{"formula": "As2PoTe2", "sg": "C2/m", "xc": "r2SCAN+rVV10", "mass density [g/cc]": 6.85, "cohesion energy [eV atom⁻¹]": 2.69}
{"formula": "Hf3Ta2O11", "sg": "P21/c", "xc": "HSE", "computed direct gap Eg^dir [eV]": 5.03, "mass density [g/cc]": 10.70, "energy relative to the most stable decomposition products [meV/atom]": 22}
{"formula": "niobium oxide dichloride", "sg": "C2", "xc": "vdW-DF2", "ΔEf [eV atom⁻¹]": -2.13, "measured": "formation enthalpy -185 kcal/mol"}
{"formula": "BaBe(OH)4", "sg": "I41/a", "xc": "r2SCAN+rVV10", "computed direct gap Eg^dir [eV]": 5.56}
{"formula": "spinel CdCr2S4", "sg": "Fd-3m", "xc": "r²SCAN", "cell volume per atom [Å^3/atom]": 19.4, "measured": "volume 19.05 Å³/atom (diffraction)"}
{"formula": "LiMnTiO4", "sg": "Imma", "xc": "r²SCAN", "computed band gap [eV]": 0.82}
{"formula": "Rb2CuMnCl6", "sg": "C2", "xc": "r2SCAN+U+rVV10", "mass density [g/cc]": 3.37, "energy relative to the most stable decomposition products [meV/atom]": 7}
{"formula": "LaFe3CoB4", "sg": "Pc", "case": "ISPIN = 1", "xc": "r²SCAN", "compression modulus [GPa]": 224}
{"formula": "Li2CuN", "sg": "P-3m1", "xc": "HSE", "computed band gap [eV]": 0.43}
{"formula": "LaWRu4Ge3", "sg": "I4mm", "xc": "r²SCAN", "shear elastic modulus [GPa]": 89, "E-modulus [GPa]": 228}
{"formula": "Ca2Bi", "sg": "I4/mmm", "xc": "r2SCAN+rVV10", "mass density [g/cc]": 4.91, "energy relative to the most stable decomposition products [meV/atom]": -6, "cohesion energy [eV atom⁻¹]": 3.26}
{"formula": "LiCdF3", "sg": "Pnma", "xc": "r²SCAN", "ΔEf [eV atom⁻¹]": -2.69}
{"formula": "K2TlCl3", "sg": "Cmcm", "xc": "DD-RSH-CAM with spin-orbit coupling", "computed Eg^dir − Eg (DD-RSH-CAM) [eV]": 0.00}
{"formula": "Mg7Ag", "sg": "P4/mmm", "xc": "r²SCAN", "cell volume per atom [Å^3/atom]": 21.5}
{"formula": "Cs3Au3Sb2", "sg": "R-3m", "xc": "r²SCAN", "cell volume per atom [Å^3/atom]": 37.7}
{"formula": "GdPt5", "sg": "P6/mmm", "xc": "r²SCAN", "cell volume per atom [Å^3/atom]": 18.1}
{"formula": "Ca3BN3", "sg": "P4/mmm", "xc": "TASK", "computed energy difference ΔEg between the smallest direct and fundamental band gaps in TASK [eV]": 0.04}
{"formula": "La2CuMnO6", "sg": "P-1", "xc": "r2SCAN+rVV10", "cell volume per atom [Å^3/atom]": 11.6}
{"formula": "ScRe3B4", "sg": "P63/m", "case": "ISPIN = 1", "xc": "r²SCAN", "cell volume per atom [Å^3/atom]": 10.7}
{"formula": "Pd6TlBi", "sg": "P4/mmm", "xc": "r²SCAN", "ΔEf [eV atom⁻¹]": -0.27}
{"formula": "indium(I) iodide", "sg": "Cmcm", "xc": "GGA-PBE", "cell volume per atom [Å^3/atom]": 39.2, "measured": "volume 37.20 Å³/atom (diffraction)"}
{"formula": "KMgN", "sg": "Cmce", "xc": "a learned potential, on a structure that the potential relaxed and DFT didn't", "volume after relaxation with a machine-learning interatomic potential instead of DFT [Å^3/atom]": 19.58, "formation energy from a machine-learning potential on its own relaxed structure without DFT relaxation [eV atom⁻¹]": -0.255, "MLP-predicted formation energy with respect to competing phases for a structure relaxed by the MLP only, without DFT [meV/atom]": 252}
{"formula": "CsRu2P2", "sg": "I4/mmm", "xc": "r2SCAN+rVV10", "cell volume per atom [Å^3/atom]": 22.4}
{"formula": "Zr2Ir2Pt4B", "sg": "I4/mmm", "xc": "GGA-PBE", "net spin moment [Bohr magnetons per atom]": 0.00}
{"formula": "ScNi4B2", "sg": "P42/mnm", "xc": "r²SCAN", "cell volume per atom [Å^3/atom]": 10.2}
{"formula": "Cs2PdBr3Cl", "sg": "Amm2", "case": "compare: mixture", "xc": "LDA", "LDA equilibrium volume [Å^3/atom]": 36.25, "E_form calculated within the LDA [eV atom⁻¹]": -1.300}
{"formula": "TlOBr", "sg": "R-3m", "case": "orbitals: Br O Tl", "xc": "r2SCAN+rVV10", "layer exfoliation energy [meV Å⁻²]": 15.9, "relative Br-s weight at the valence band edge of the isolated layer [%]": 0.0, "relative Br-p weight at the valence band edge of the isolated layer [%]": 95, "relative O-s weight at the valence band edge of the isolated layer [%]": 0.0, "relative O-p weight at the valence band edge of the isolated layer [%]": 3, "relative Tl-s weight at the valence band edge of the isolated layer [%]": 0.0}
{"formula": "KTiVO5", "sg": "P21/c", "xc": "r2SCAN+rVV10", "ΔEf [eV atom⁻¹]": -2.81}
{"formula": "RbTi(CO3)2", "sg": "P63/mmc", "xc": "r2SCAN+rVV10", "mass density [g/cc]": 3.33, "cohesion energy [eV atom⁻¹]": 5.92}
{"formula": "Y4MnFe3O12", "sg": "P21/c", "xc": "HSE", "mass density [g/cc]": 5.71}
{"formula": "fergusonite ytterbium tantalate", "sg": "C2/c", "xc": "r²SCAN", "mass density [g/cc]": 9.72, "energy relative to the most stable decomposition products [meV/atom]": -53, "cohesion energy [eV atom⁻¹]": 6.90}
{"formula": "Cs3Ag3Sb2", "sg": "R-3m", "case": "temperature: 600, doping: 20", "xc": "a relaxation time of 10 fs in r2SCAN with spin-orbit coupling", "doping-optimized n-type power factor at 600 K for a 10 fs scattering time [μW/(cm K²)]": 28.1, "maximum p-type power factor at 600 K (τ = 10 fs) [μW/(cm K²)]": 23.8}